Computed values

When InAlB2N4 [I-42m] is calculated with HSE06 hybrid DFT, the volume is 8.9 Å^3/atom.

When Sr₄TiGeO₈ [Cmmm, No. 65] (on the lattice of Sr4SiGeO8) is calculated with GGA-PBEsol (remark: doubtful), the hole eff. mass (directional harmonic avg.) is 1.347 m_e.

We ran HSE06 hybrid DFT on Hf₅Bi₄ [I4/m, No. 87] (-0.8% biaxial strain in the (001) plane) and found that its electronic density of states near the Fermi level (within about 0.2 eV) is 0.765 states/eV per atom, its strain energy is 1.371 meV atom⁻¹ and its average in-plane stress (σ_xx + σ_yy)/2 (tensile > 0) is -0.934 GPa.

We ran r2SCAN+rVV10 on Sr₃MnFeO₇ [Cmcm, No. 63] (remark: not the ground state) and found that its magnetic moment per atom is 0.58 μB/atom.

We ran GGA-PBEsol on NbFe₂ [Fd3̄m, No. 227] (spins ferromagnetic) and found that its electronic density of states near the Fermi level (within about 0.2 eV) is 1.367 states/eV per atom, its spin polarization near the Fermi level is -2.87 % and its maximum local spin moment is 0.980 Bohr magnetons.

When C₂H₁₂Tl₂N₂ [P2₁/c, No. 14] is calculated with DFT-LDA (remark: doubtful: it includes the strain energy of another functional's geometry), the enthalpy of formation is 0.00 eV/atom.

We ran HISS on Fe₂Co₂Cu₅Au₃ [Cm, No. 8] (on the lattice of Fe2Co2Ni5Au3) and found that its electronic density of states near the Fermi level (within about 0.4 eV) is 0.229 states/eV per atom, its spin polarization near the Fermi level is -14.19 % and its maximum local spin moment is 3.399 Bohr magnetons.

When ordered SnHgSe₀.₅Te₁.₅ [Cmmm, No. 65] is calculated with PET-OMAD-S (machine-learned potential), the lowest q = 0 optical phonon frequency ν_opt (minus sign if imaginary) is 10.13 cm⁻¹.

We ran DD-r2SCANH on γ-GaSe (+0.8% uniaxial strain along [1-100]) and found that its calculated min. direct gap is 2.031 eV. As measured, unstrained GaSe (R3m) has a band gap of 2.0 eV.

We ran r2SCAN-L on Au₅Ga₃ [P4/mmm, No. 123] (on the lattice of Au5Al3) and found that its electronic density of states near the Fermi level (within about 0.2 eV) is 0.287 states/eV per atom.

We ran rVV10 on As₃SeS₂Cl₃ [P1, No. 1] (P1 order with 33% unlike pairs) and found that its volume is 24.5 Å^3/atom.

We ran HSE06+D3 on C₆Cl₂N₄S₂ [P2₁/c, No. 14] (at 2 GPa) and found that its length of lattice vector a is 3.691 Å, its b-axis lattice constant is 7.295 Å, its lattice parameter c is 15.21 Å, its density is 2.193 g cm⁻³, its average nearest-neighbor distance ⟨d_NN⟩ is 1.434 Å and its shortest S nearest-neighbour distance is 1.578 Å. Measurements on C6Cl2N4S2 (P21/c) find a = 3.842, b = 7.434 Å (single crystal, 293 K, single-crystal X-ray diffraction, on the paper's own axes).

When HfO2 [Pmn21] (+1.12% shear strain between [100] and [010]) is calculated with r2SCAN meta-GGA (remark: doubtful), the hole eff. mass (directional harmonic avg.) is 3.202 m_e.

We ran LDA (VWN) on CoNiGe₂Si₂ [R3m, No. 160] (+3% biaxial strain in the (0001) plane) and found that its electronic density of states near the Fermi level (within about 0.2 eV) is 0.287 states/eV per atom.

We ran r2SCAN meta-GGA on Ti₆IrPd [Pm3̄, No. 200] and found that its length of lattice vector a is 5.023 Å, its density is 7.675 g cm⁻³ and its average nearest-neighbor distance ⟨d_NN⟩ is 2.568 Å.

When NbW₂MoS₈ [P3m1, No. 156] (+1.2% uniaxial strain along [1-100]) is calculated with HSE06 hybrid DFT, the electronic density of states near the Fermi level (within about 0.4 eV) is 0.169 states/eV per atom.

We ran PET-OMat-S (machine-learned potential) on ordered TaVSi₂As₁.₅P₀.₅ [I4mm, No. 107] and found that its polycrystalline shear modulus in the Voigt-Reuss-Hill approximation is 109.8 GPa, its Hill Young's modulus E_H is 267.6 GPa, its second-order elastic constant C11 is 339.4 GPa, its second-order elastic constant C12 is 45.17 GPa, its second-order elastic constant C13 is 86.86 GPa and its second-order elastic constant C33 is 313.4 GPa.

We ran r2SCAN+D3(BJ) on Pb₃CGe₂ [P4̄m2, No. 115] and found that its electronic density of states near the Fermi level (within about 0.4 eV) is 0.233 states/eV per atom.

We ran SevenNet-l3i5 (machine-learned potential) on Pb₃NiN₂O [P4/mmm, No. 123] (remark: doubtful: it relaxed to a cell whose proportions differ from the given one's by over 8%; without LO-TO splitting) and found that its maximum zone-center phonon frequency (no LO-TO splitting) is 615 cm⁻¹.

When Mg₃Y₂Lu₂Co₂ [C2/m, No. 12] (C2/m order with 75% unlike pairs) is calculated with r2SCAN meta-GGA, the volume is 23.1 Å^3/atom.

We ran HSE06+D3 on Zr₃Br₂Cl₄ [P3m1, No. 156] and found that its volume is 23.2 Å^3/atom.

When Rh₃Al₄ [R3̄m, No. 166] is calculated with vdW-DF-C09 (remark: doubtful: it includes the strain energy of another functional's geometry), the enthalpy of formation is -0.87 eV/atom.

When CsYS₂ [R3̄m, No. 166] is calculated with WC (remark: doubtful: it includes the strain energy of another functional's geometry), the enthalpy of formation is -2.08 eV/atom.

We ran GGA-PBEsol on BaZn₂Bi₂ [P3̄m1, No. 164] and found that its volume is 30.1 Å^3/atom.

We ran DFT-LDA on Sc₂CoAl [P4/mmm, No. 123] and found that its calculated energy gap is 0.00 eV.

When Cu₂CdSiS₂Se₂ [C2, No. 5] (+2.25% shear strain between [100] and [010]) is calculated with PBE0, the calculated min. direct gap is 2.551 eV.

When ordered Rb₀.₅K₀.₅C [Cc, No. 9] is calculated with HSE06 hybrid DFT, the enthalpy of formation is 0.29 eV/atom.

We ran MACE-MPA-0 (machine-learned potential) on Ta₅Au₃ [P4/mmm, No. 123] (on the lattice of Zr5Au3) and found that its second-order elastic constant C11 is 75.39 GPa, its second-order elastic constant C12 is 67.04 GPa, its second-order elastic constant C13 is 87.88 GPa, its second-order elastic constant C33 is 70.48 GPa and its second-order elastic constant C44 is -98.09 GPa.

We ran GGA-PBEsol on Au₂Pb₅ [R3̄m, No. 166] and found that its calculated energy gap is 0.00 eV.

We ran rVV10 on CH₆BF₄N₃ [R3m, No. 160] (at 1 GPa) (remark: doubtful) and found that its electron effective mass m* is 2.29 m_e.

We ran r2SCAN meta-GGA on Y₃SiN [Cmcm, No. 63] (-0.5% biaxial strain in the (001) plane) and found that its largest Y–ligand distance in the first coordination shell is 2.456 Å and its (001) out-of-plane strain is 0.306 %.

When C₁₀H₈N₂ [P2₁/c, No. 14] (at 4.5 GPa) is calculated with rVV10, the volume is 8.3 Å^3/atom. As measured, C10H8N2 (P21/c) at ambient pressure has a volume of 10.67 Å³/atom (100 K, diffraction).